When Ca2(CN2)F2 (space group P2/m) is calculated with HSE06 hybrid DFT, the V/N is 14.9 Å³/atom.
We ran r²SCAN+rVV10 on strontium platinum selenide (Sr4PtSe3) (space group Pm-3m) and found that its V/N is 29.9 Å³/atom.
We ran optB86b-vdW on SbSeCl (space group Pnma) and found that its V/N is 27.2 Å³/atom.
When intermetallic LuPdPb (space group P-62m) is calculated with r2SCAN meta-GGA, the V/N is 21.7 Å³/atom.
We ran r²SCAN+rVV10 on sodium strontium sulfide (Na2SrS2) (space group P-3m1) and found that its V/N is 24.3 Å³/atom.
We ran r²SCAN+rVV10 on potassium molybdenum sulfide (K2Mo3S3) (space group P-6m2) and found that its V/N is 21.9 Å³/atom.
When calcium aluminum vanadium oxide (CaAlVO5) (space group C2/c) is calculated with r²SCAN+rVV10, the V/N is 11.4 Å³/atom.
When LiCaIrH6 (space group R3m) is calculated with r2SCAN meta-GGA, the V/N is 11.6 Å³/atom.
When barium copper platinum fluoride (Ba2CuPtF2) (space group R3m) is calculated with r2SCAN meta-GGA, the V/N is 22.4 Å³/atom.
When Al2VO4(PO4) (space group C2) is calculated with r2SCAN meta-GGA, the V/N is 16.2 Å³/atom.
When barium strontium oxide (BaSrO2) (space group Pmmn) is calculated with HSE06 hybrid DFT, the V/N is 19.1 Å³/atom.
When zirconium monochloride (space group P-3m1) is calculated with optB86b-vdW, the V/N is 21.9 Å³/atom. In the lab, ZrCl (R-3m) shows a volume of 22.37 Å³/atom (diffraction).
When AgScMo2O8 (space group P-3m1) is calculated with r2SCAN meta-GGA, the V/N is 15.6 Å³/atom.
We ran r2SCAN meta-GGA on intermetallic DyPd2Sn (space group P6_3/mmc) and found that its V/N is 20.0 Å³/atom. In experiments on DyPd2Sn (Fm-3m), the volume is 18.97 Å³/atom (diffraction).
We ran r2SCAN meta-GGA on TiF4 (space group I4/mmm) and found that its V/N is 12.2 Å³/atom.
We ran r²SCAN+rVV10 on LiAg2IBr2 (space group I-4m2) and found that its V/N is 29.3 Å³/atom.